Simulation summary

SnZn2Ge2O8 (space group C2/c, No. 15) / r2SCAN meta-GGA / average volume per atom: 11 Å³ per atom
HgS5 (space group P-4b2) / r2SCAN+rVV10 / crystal density: 3.42 g cm⁻³ / decomposition energy ΔE_d (compound minus competing phases): 180 meV atom⁻¹ / energy of cohesion: 2.59 eV atom⁻¹
GaMg2Lu3Ge2O12 (space group I41/a, No. 88) / r2SCAN meta-GGA / modulus of rigidity: 84 GPa / Young's modulus (Y): 215 GPa
radium nitrate (space group P-1, No. 2) / r2SCAN+rVV10 / crystal density: 4.41 g cm⁻³ / decomposition energy ΔE_d (compound minus competing phases): 28 meV atom⁻¹ / energy of cohesion: 4.33 eV atom⁻¹
SnCaI4 (space group P2/m, No. 10) / r2SCAN meta-GGA / modulus of rigidity: 5 GPa / Young's modulus (Y): 13 GPa
Ni2AlSi3 (space group Pn-3m) / r2SCAN meta-GGA / average volume per atom: 13 Å³ per atom
Ag2Pt (space group C2/m, No. 12) / r2SCAN+rVV10 / bulk modulus B: 158 GPa
ReW4 (space group I4/m, No. 87) / r2SCAN meta-GGA / crystal density: 19.52 g cm⁻³ / decomposition energy ΔE_d (compound minus competing phases): 27 meV atom⁻¹ / energy of cohesion: 7.86 eV atom⁻¹ / density of states at the Fermi level: 0.65 per eV per atom
NbZnAl2 (space group I4/mmm) / r2SCAN meta-GGA / crystal density: 5.58 g cm⁻³ / energy of cohesion: 4.07 eV atom⁻¹ / density of states at the Fermi level: 0.426 per eV per atom
CdHg2Se3 (space group Cc, No. 9) / r2SCAN+rVV10 / bulk modulus B: 53 GPa
W2Bi2O9 (space group Pbcn, No. 60) / HSE06 hybrid DFT / computed smallest direct gap: 3.63 eV / computed band-gap energy (incl. SOC): 3.50 eV; vs observed: W2Bi2O9 (aurivillius-like): band gap = 3.0 eV
Ca2Sc2O5 (space group Pnma) / r2SCAN+rVV10 / crystal density: 3.43 g cm⁻³ / decomposition energy ΔE_d (compound minus competing phases): 97 meV atom⁻¹ / energy of cohesion: 6.57 eV atom⁻¹
Al24SnGe4TcO48 (space group C2) / r2SCAN meta-GGA (remark: the magnetic order is undecided) / largest atom-resolved magnetic moment: 1.71 μ_B / net magnetization: 0.04 T / energy gain of the FM state over the most stable alternative spin configuration: 0.0 meV per magnetic atom
MgTe2O5 (space group Pbcn) / r2SCAN meta-GGA / average volume per atom: 15 Å³ per atom; vs observed: volume = 14.44 Å³/atom (295 K, diffraction)
Rb2GdScO4 (space group P2/c) / PBEsol, at the ground state's structure / estimated energy separation from the Ce³⁺ 5d state to the conduction band minimum: 0.22 eV
Li2H4TeO6 (space group C2/m, No. 12) / r2SCAN+D4 / average volume per atom: 8 Å³ per atom
cubic NiP2 (space group Pa-3), interstitial H / r2SCAN meta-GGA (remark: in a cell of 12 atoms, may include the filling of a band) / E_b of one added H atom: -1.05 eV
Mg3Se2S (space group Cc, No. 9) / HSEsol / computed smallest direct gap: 3.74 eV / computed band-gap energy (incl. SOC): 3.65 eV / crystal density: 2.95 g cm⁻³ / decomposition energy ΔE_d (compound minus competing phases): 45 meV atom⁻¹
Ru2Ni8PrLa(111) slab (space group C222, No. 21) / r2SCAN meta-GGA / E_surf: 1.9 J/m²
Li4WO5 (space group P-1) / r2SCAN meta-GGA / crystal density: 5.47 g cm⁻³ / decomposition energy ΔE_d (compound minus competing phases): -48 meV atom⁻¹ / energy of cohesion: 5.24 eV atom⁻¹
Ni4GeSi (space group Pmn21) / r2SCAN meta-GGA / average volume per atom: 11 Å³ per atom
Sc6BaSe9 (space group P-62m, No. 189) / r2SCAN meta-GGA / average volume per atom: 27 Å³ per atom
Ho2Pb2O7 pyrochlore / r2SCAN meta-GGA (remark: 4f moments left out) / net magnetization: 0.0 μB/atom
Y2GeO5 (space group C2/c) / HSE06 hybrid DFT / computed electronic band gap: 5.9 eV
Ag2CdSiTe2Se2 (space group C2) / r2SCAN+rVV10 / crystal density: 5.73 g cm⁻³ / decomposition energy ΔE_d (compound minus competing phases): 60 meV atom⁻¹ / energy of cohesion: 3.15 eV atom⁻¹
Hg3Y2Na2 (space group I4/mmm, No. 139) / r2SCAN+rVV10 / modulus of rigidity: 14 GPa / Young's modulus (Y): 35 GPa
AgGa15O16F16 (space group P2) / HSE06 hybrid DFT / computed smallest direct gap: 3.19 eV
LaCaSbO (space group P4/nmm, No. 129) / HSE06 hybrid DFT / computed electronic band gap: 0.0 eV
MoTiSb (space group I4/mmm, No. 139) / r2SCAN meta-GGA / computed electronic band gap: 0.0 eV
Ga6In7Cu14TlO28 (space group P-3, No. 147), temperature: 300, carriers: electrons, doping: 19 / r2SCAN meta-GGA / n-type power factor anisotropy at 300 K (AMSET, best-axis peak over worst-axis value at the same doping): 1.1 / maximum n-type thermoelectric figure of merit at 300 K for an assumed κ_L: 0.13 / conduction-band deformation potential: 6.8 eV / electronic dielectric constant supplied to AMSET: 5.3 / zero-frequency dielectric constant ε(0) given to AMSET: 9.7
ZrBa2O3 (space group Immm, No. 71) / r2SCAN meta-GGA / formation energy per atom: -2.9 eV atom⁻¹
Ba3GeI2 (space group C2/m, No. 12) / the study of doping limits (r2SCAN, against HSE06's band edges) / Fermi-level limit for hole doping, measured upward from the top of the valence band: 0.01 eV / upper limit of the Fermi level under n-type doping, measured down from the CBM: -0.80 eV